DFT results

When Mo<sub>5</sub>W<sub>2</sub>Ta (space group I4/mmm) is calculated with PBEsol+DMFT, the calculated bandgap is 0.0 eV. We ran HSE06 on rock-salt NaBr (space group Fm-3m) and found that its calculated bandgap is 5.4 eV. In experiments on it, the band gap is 7.1 eV. We ran PBEsol on SnIrNiTi (space group I-4m2) and found that its calculated bandgap is 0.0 eV. We ran optB88-vdW on In2AsAlSb4 (space group Pm) and found that its calculated bandgap is 0.0 eV.